Formula; Space group; System; Functional; Remark; Result; experimental value
sulvanite Cu3NbSe4; P-43m; -; rev-vdW-DF2; -; V/N 22.4 Å3/atom; -
cubic La2O3; -; -; PET-MAD (a learned potential that was trained on r2SCAN), at its own relaxed structure and not DFT's; -; ΔH_f -3.69 eV per atom; La2O3 (A-type hexagonal, P-3m1): formation enthalpy = -1790 kJ/mol (298 K)
wolframite InTaO4; -; -; MS2; -; ΔH_f -2.37 eV per atom; -
beta-Nb3Br8; -; -; optB86b-vdW; without LO-TO splitting; highest optical phonon frequency at Γ 303 cm^-1; highest zone-centre phonon = 310 cm⁻¹ (300 K, polarized Raman scattering)
trigonal FeBr2; P-3m1; -; HSEsol; -; V/N 26.3 Å3/atom; volume = 25.63 Å³/atom (293 K, diffraction)
orthorhombic RbY(TeO3)2; Pnma; geometry: r2SCAN; an optimally tuned hybrid with spin-orbit coupling; -; calculated band gap 5.30 eV; -
inverse spinel CoGa2O4; Imma; -; MS2; in its own antiferromagnetic order; magnetization M 0.00 μB per atom; -
NiAs-type PtSn; -; -; DFT-r2SCAN; -; ΔH_f -0.61 eV per atom; formation enthalpy = -0.6071 eV/atom (298 K, direct calorimetry)